Calculated properties

With DFT-PBE, we obtain for Bi1 Cu1 S2 [P4/mmm] a density of 6.631 g/cc, a nearest-neighbor distance averaged over all atoms of 2.703 Å, a lattice constant a of 3.949 Å, a c lattice constant of 5.406 Å and an average Cu-site bond length (6 nearest neighbors) of 2.763 Å. Measurements on Bi1 Cu1 S2 (emplectite, Pnma) find a density of 6.38 g/cm³ (298 K).
With DFT-HSE06, we obtain for Al4As3Sb [Pmm2] a calculated band gap E_g of 1.5 eV.
With DFT-PBE, we obtain for Be2 S3 Se1 Zn2 [P3m1] an elastic modulus C13 of 39.83 GPa, an elastic modulus C33 of 165.8 GPa, an elastic modulus C44 of 33.08 GPa, a ν_VRH of 0.277, a polycrystalline longitudinal sound velocity of 5.817 km s⁻¹ and a shear sound speed (polycrystalline) of 3.232 km s⁻¹.
Calculations on tetrataenite (FeNi) (-1% biaxial strain in the (001) plane) with PET-OMat-S (machine-learned potential) yield a mean atomic volume of 11 Å³ per atom. In experiments on unstrained FeNi (P4/mmm), the volume is 11.49 Å³/atom (diffraction).
With DFT-PBE, we obtain for C1 Mo2 N3 Ti2 [P3m1] (-1% uniaxial strain along [0001]) (remark: doubtful) a N(E) within ~0.2 eV of E_F of 0.545 states/eV per atom, a spin polarization around the Fermi energy of -19.67 % and a highest spin magnetic moment among all atomic sites of 0.334 Bohr magnetons.
Calculations on wurtzite boron phosphide (at 7.5 GPa) with DFT (LDA) yield a lattice constant a of 3.118 Å, a c lattice constant of 5.177 Å, a density of 3.183 g/cc, a nearest-neighbor distance averaged over all atoms of 1.915 Å, a minimum first-shell coordination distance d_min of P of 1.915 Å and a longest P–neighbour distance in the first coordination sphere of 1.935 Å. Measurements on BP (cubic, F-43m) at ambient pressure find a density of 2.9 g/cm³ (298 K).
Calculations on zirconium silicon selenide [P4/nmm] with DFT-PBE yield an enthalpy of formation of -1.1 eV atom⁻¹.
Calculations on Pb2Cd3S4Se [Imm2] (+1.5% biaxial strain in the (001) plane) with DFT-PBEsol yield a mean atomic volume of 29 Å³ per atom.
With DFT-r2SCAN, we obtain for β′-AgZn [Pm-3m] (-1% uniaxial strain along [111]) a N(E) within ~0.2 eV of E_F of 0.234 states/eV per atom, a Fermi velocity averaged over the Fermi surface of 15.22 10⁵ m/s, a strain energy E_s of 0.717 meV atom⁻¹ and a uniaxial stress σ (positive in tension) of -1.527 GPa.
With rev-vdW-DF2, we obtain for Ge3 Sn1 Te4 [Pm] (-3% biaxial strain in the (001) plane, other dimensions held) a strain energy E_s of 13.74 meV atom⁻¹ and a half-trace of the in-plane stress tensor (compression negative) of -2.622 GPa.
Calculations on Cr2 I1 P1 [Pmn2₁] with DFT-PBE yield a N(E) within ~0.2 eV of E_F of 0.673 states/eV per atom and a highest spin magnetic moment among all atomic sites of 3.085 Bohr magnetons.
With PBE+D3, we obtain for NaZnP [P4/nmm] (-3% uniaxial strain along [001]) a strain energy E_s of 4.957 meV atom⁻¹ and a uniaxial stress σ (positive in tension) of -2.731 GPa.
With DFT-HSE06, we obtain for C3 Ga3 Sc1 [P6₃/mmc] (on the lattice of ScAl3C3) a calculated band gap E_g of 1.0 eV.
With DFT-r2SCAN, we obtain for Mo1 N2 Nb1 [P-6m2] (+2% biaxial strain in the (0001) plane, other dimensions held) a N(E) within ~0.2 eV of E_F of 0.520 states/eV per atom, a Fermi velocity averaged over the Fermi surface of 3.561 10⁵ m/s, a strain energy E_s of 20.31 meV atom⁻¹ and a half-trace of the in-plane stress tensor (compression negative) of 14.94 GPa.
With PBE+D3, we obtain for Si5C3Ge2 [Cm] (+3.6% uniaxial strain along [001]) a N(E) within ~0.2 eV of E_F of 0.228 states/eV per atom.
Calculations on Al3 As2 B3 N4 [P3m1] (at 1.5 GPa) with r2SCAN+D3(BJ) yield a volume strain ε_V of -3.777 %.